Ag$_{2}$B$_{2}$STe$_{2}$Se (C2) by DFT-PBEsol (remark: doubtful) -> static dielectric constant 13
Au$_{8}$Al (I4/mmm) by DFT (r2SCAN) (remark: doubtful) -> density of states within about 0.2 eV of the Fermi level 0.311 states/eV per atom
NaBeAs (P-6m2) by DFT-PBEsol (remark: without LO-TO splitting) -> highest zone-center phonon 590 cm⁻¹
Pb$_{3}$HgSe$_{4}$ (P4/mmm) by MS-B86bl -> density of states within about 0.2 eV of the Fermi level 0.160 states/eV per atom
Mg$_{3}$Zn$_{5}$S$_{7}$Se (P3m1) by DFT (r2SCAN) -> calculated band gap 2.3 eV
ZrNi3Si2 (P6/mmm) by PET-OMat-S (machine-learned potential) -> bulk modulus 182 GPa
Co$_{4}$HfGa$_{3}$ (Im-3m) by hybrid DFT (HSE06) (remark: doubtful) -> volume 14 Å³ per atom
Mg$_{2}$CdHgZnSe$_{5}$ (Cm) by optB88-vdW -> calculated smallest direct gap 0.923 eV
iron (Fm-3m), at 5 GPa by PET-OMAD-S (machine-learned potential) -> longitudinal speed of sound in a polycrystal 7.970 km/s, transverse speed of sound in a polycrystal 4.692 km/s, elastic Debye temperature 725.9 K; vs experimental value: Fe (Im-3m) at ambient pressure: longitudinal speed of sound 5.97 km/s (polycrystal, 300 K, inelastic X-ray scattering), transverse speed of sound 3224 m/s (293 K, soft iron); Fe (phase not stated) at ambient pressure: Debye temperature 470 K (low temperature limit)
FeNiSi$_{2}$ (P4/mmm) by DFT (r2SCAN) -> magnetic moment 0.4 μB per atom
CdI2-type silicon disulfide, +1.5% uniaxial strain along [11-20] by HSE06+D3(BJ) -> volume 17 Å³ per atom; vs experimental value: unstrained SiS2 (I-42d): volume 21.34 Å³/atom (diffraction)
CsLiAuBi (Ama2) by DFT (LDA) -> volume 33 Å³ per atom
GaAl3P3As (Pm) by GFN1-xTB (tight binding) (remark: without LO-TO splitting) -> highest zone-center phonon 391 cm⁻¹
WRu (Cmmm) by hybrid DFT (HSE06) -> density of states within about 0.2 eV of the Fermi level 0.309 states/eV per atom, mean Fermi velocity 6.048 10⁵ m/s
TaMo$_{7}$ (P4/mmm) by EAM (force field) -> bulk modulus 259 GPa
Pb$_{4}$S$_{3}$SeTe$_{4}$ (P3m1) by rVV10 -> density of states within about 0.4 eV of the Fermi level 0.850 states/eV per atom
Sc$_{2}$RuIr (Fm-3m) by hybrid DFT (HSE06) -> density of states within about 0.2 eV of the Fermi level 0.387 states/eV per atom, mean Fermi velocity 9.025 10⁵ m/s
SrHgAsH (P3m1) by DFT (LDA) (remark: without LO-TO splitting) -> highest zone-center phonon 1201 cm⁻¹
Zr$_{2}$VSi$_{2}$Ge (Cmmm) by DFT (LDA) -> magnetic moment 0.1 μB per atom
Nb2GaAl3 (R-3m) by hybrid DFT (HSE06) -> calculated band gap 0.0 eV
Ti$_{2}$SnS$_{6}$ (P-3m1) by DFT (LDA) (remark: doubtful: it includes the strain energy of another functional's geometry) -> formation energy -1.1 eV per atom
lead(II) selenide (R-3m) by DFT (LDA) (remark: doubtful: it relaxed to a cell whose proportions differ from the given one's by over 8%) -> lowest optical phonon at the zone centre (negative if imaginary) 39.90 cm⁻¹
Mg$_{2}$Pb$_{2}$SnS$_{5}$ (R3m), at 3 GPa by optB86b-vdW -> calculated band gap 0.2 eV
Sr$_{2}$Zn$_{2}$Sb$_{2}$O (P6$_{3}$/mmc) by DFT (r2SCAN) -> lattice constant a 4.458 Å, lattice constant c 19.68 Å, density 5.546 g/cm³, mean distance to the nearest neighbour 2.475 Å